In experiments on BeSO4 (I-4), the volume is 11.59 Å³/atom (diffraction). DFT-PBE gives α-beryllium sulfate a volume of 12.3 A^3/atom.
DFT-r2SCAN gives CaCu3Co4O12 [Immm] (remark: the magnetic order is undecided) a magnetic moment of 0.05 μB per atom.
Experimentally, CuGaSnSe4 (tetragonal) has a density of 5.49 g/cm³ (directly measured). r²SCAN+rVV10 predicts that CuGaSnSe4 [I-4] has a crystal density of 5.45 g/cm³, a ΔE vs. competing phases of 13 meV/atom and a cohesive energy (E_coh) of 3.56 eV/atom.
r²SCAN+U predicts that LiCr2F6 [P321] has a max. atomic moment of 3.15 Bohr magnetons, a μ0M of 0.57 T and a min(E_non-FM) − EFM of -2 meV per magnetic atom.